At the DFT-r2SCAN level, Ca2Fe2O4BrCl (Cm) shows an E_f of -2.27 eV per atom.
At the mBEEF level, the (111) surface plane of La₆CSb₂ (Fm3̄m) (film thickness 17.3 Å) shows an average DOS within approximately ±0.2 eV of the Fermi level of 1.207 states/eV per atom.
At the DFT-r2SCAN level, the (112̄0) surface plane of GaAl₄AsSb₄ (R3m) (film thickness 6.4 Å) shows an E_vac − E_VBM of 5.18 eV.
According to DFT-HSE06, the (110) surface plane of Ti₃RuPd₄ (P4/mmm) (film thickness 6.7 Å) has an average DOS within approximately ±0.2 eV of the Fermi level of 0.624 states/eV per atom.
At the DFT-r2SCAN level, the (001) surface of Mg2Au9 (C2/m) (18.7 Å film) shows an average DOS within approximately ±0.2 eV of the Fermi level of 0.269 states/eV per atom.
According to DFT-r2SCAN, Pd at the Ag position (Pd_Ag) (6-fold site) in MgLaAg (P6̄2m) (substituted fraction x = 1/9) has an average DOS within approximately ±0.4 eV of the Fermi level of 0.903 states/eV per atom.
At the DFT-PBEsol level, the (101̄0) surface plane of Pd₇Ag₂ (P3̄1m) (film thickness 8.3 Å) shows a surface energy σ of 1.76 J/m^2.
At the DFT-r2SCAN level, Mo substituting for V in A15 V3Pd (Pm-3n) (4.17% Mo) shows an average DOS within approximately ±0.4 eV of the Fermi level of 1.261 states/eV per atom.
At the AM05 level, ZrCuGeAs (P4/nmm) shows an average DOS within approximately ±0.4 eV of the Fermi level of 0.223 states/eV per atom.
According to DFT-HSE06, a slab model of the (010) surface of TaPd₆Cu₅ (thickness ≈ 12 Å, indexed as {110} in the underlying tetragonal cell, Ag substituted for the outermost Cu) has an average DOS within approximately ±0.2 eV of the Fermi level of 0.242 states/eV per atom.
According to DFT-HSE06, Ge₉C (Cm) has an average DOS within approximately ±0.2 eV of the Fermi level of 0.017 states/eV per atom.
At the PET-OMat-S (machine-learned potential) level, TiRuSi (Pnma) shows a volume per atom of 14.6 Å³/atom. In the lab, TiRuSi (Ima2) shows a volume of 14.16 Å³/atom (diffraction).
At the DFT (LDA) level, Pd₃Sb₂ (Ibam) (remark: doubtful: it includes the strain energy of another functional's geometry) shows an E_f of -0.36 eV per atom.
At the DFT-r2SCAN level, the (010) surface of MgLa2Pt2Al3 (Cm) (4.3 Å film) shows a mean nearest-neighbour distance of 2.634 Å, a height difference between the highest and lowest nuclei in the film of 2.732 Å and a minimum interatomic distance of 2.503 Å.
At the optB86b-vdW level, a free-standing 2D crystal of SnB₂O₃F₂ (P31m) (1 ML) (remark: doubtful) shows an E_vac − E_VBM of 10.56 eV.
According to SCAN, Al at the Cr position (Al_Cr) in A15 Cr₃Ge (substituted fraction x = 1/24) (remark: doubtful: it includes the strain energy of another functional's geometry) has an energy of substitution of 0.67 eV.
At the DFT-r2SCAN level, Sb substituting for S in CsAuS (Cmcm) (1 in 8) shows a net μ_spin per cell of 1 μ_B and a largest local magnetic moment (spin contribution) of 0.293 μ_B.
At the DFT-HSE06 level, Ba4Si2Te5S3 (P1) (remark: doubtful: it includes the strain energy of another functional's geometry) shows an E_f of -1.45 eV per atom.
At the MACE-MPA-0 (machine-learned potential) level, hexagonal TbH3O3 (P63/m) shows a volume per atom of 9.0 Å³/atom. In experiments on TbH3O3 (P63/m), the volume is 8.86 Å³/atom (diffraction).
According to DFT (LDA), the (001) surface plane of SrAg₂Te₂ (C2/c) (film thickness 13.5 Å) has a theoretical VBM–CBM gap of 0.82 eV.
According to DFT-HSE06, neutral antisite In on the Ga sublattice (In_Ga) (site 3 of 6) in In₂Ga₆P₃As₅ (P1) (32 atoms per supercell, pure elements as reference) (remark: doubtful: it includes the strain energy of another functional's geometry) has a defect formation enthalpy ΔHf of 0.44 eV.
According to DFT-r2SCAN, the (100) surface plane of AuAsO₄ (I4̄) (film thickness 15.1 Å) has an E_vac − E_VBM of 8.23 eV.
At the optPBE-vdW level, Au₈AgIn₂ (Immm) shows a theoretical VBM–CBM gap of 0.00 eV.
According to DD-r²SCANH, a neutral missing O atom (V_O) (site 1 of 4) in Mg₂CuAs₂O₈ (P1̄) (26 atoms per supercell) has a theoretical E_LUMO − E_HOMO of 4.909 eV, a net μ_spin per cell of 2 μ_B and a largest local magnetic moment (spin contribution) of 0.790 μ_B.